HSE predicts that L12 FePd3 (uniaxially strained by -1.6% along [110]) has a net moment of 1.14 μB/atom. When unstrained FePd3 (Pm-3m) is measured, the saturation moment per atom is 1.09 μB (experimental moment per formula unit). r2SCAN0 predicts that trigonal hafnium palladium oxide HfPd2O6 (space group P-31m) has a computed band gap of 3.85 eV. GGA-PBEsol predicts that orthorhombic HfGeO4 (space group Pmmn) (using the HfTiO4 cell parameters) has a mean electron mass of 0.24 m_e. rVV10 gives LaYH2I4 (space group C2/m) (on the lattice of LaScH2I4) a computed band gap of 2.61 eV. GGA-PBEsol gives Cu4NiAl5 (space group P4/mmm) a bulk modulus of 140 GPa. HSE gives rhombohedral cadmium mercury zinc selenide CdHg2Zn2Se5 (space group R3m) a mean electron mass of 0.07 m_e. PET-OMat-S (machine-learned potential) predicts that Al5Zn (space group Pmma) has an energy of formation of 0.04 eV/atom. r²SCAN gives trigonal In4NP3 (space group P3m1) an elastic constant C44 of 28.72 GPa, a Poisson's ratio (Hill average) of 0.308, a Vickers hardness (empirical estimate) of 5.027 GPa, a longitudinal speed of sound in a polycrystal of 4.856 km/s, a transverse speed of sound in a polycrystal of 2.557 km/s and an elastic Debye temperature of 298.9 K.